compound, space group, case, functional, result, expt.
Ni3Tl2SeS, R3m, on the lattice of Pd3Tl2SeS, PBEsol, incompressibility 23 GPa, -
Au₅NiBi, P4/mmm, -, PBEsol, incompressibility 126 GPa, -
Sr₂PtCu, P6₃/mmc, ε_biax = +1.5% in the (0001) plane, r²SCAN+SOC, volume 32.9 Å³ per atom, -
VFeAu₄, Cmmm, -, r2SCAN, electronic DOS in a window of about ±0.4 eV centered on the Fermi energy 0.637 states/eV per atom; spin polarization near the Fermi level 22.15 %; largest on-site spin moment 3.325 μB, -
YUO4, I41/amd, -, HSE06, net magnetic moment μ 0.17 Bohr magnetons per atom, -
YNbSe₄, I4₁/a, -, MACE-MPA-0+D3(BJ) (machine-learned potential), volume 24.8 Å³ per atom, -
massicot (PbO), -, -1% axial strain in the [010] direction, r²SCAN+rVV10, longest O–neighbour distance in the first coordination sphere 2.474 angstrom; mean transverse strain ε_trans 0.226 %, -
TaNi₆Ga, P4/mmm, -, PBEsol, volume 11.4 Å³ per atom, -
Mg₄ZrAg₅, P4/mmm, -, vdW-DF3-opt1, electronic DOS in a window of about ±0.2 eV centered on the Fermi energy 0.485 states/eV per atom, -
MnVCl₄I₂, C2/m, -, r²SCAN+rVV10, spin polarization near the Fermi level 100 %; largest on-site spin moment 4.167 μB, -
D1a WNi₄, -, -, PBEsol, volume 11.3 Å³ per atom, volume 11.67 Å³/atom (diffraction)
spinel CdCr₂S₄, -, -, BLYP, net magnetic moment μ 0.86 Bohr magnetons per atom, "net moment 0.857 μB/atom (at 2 K, by SQUID magnetometry, on a single crystal)"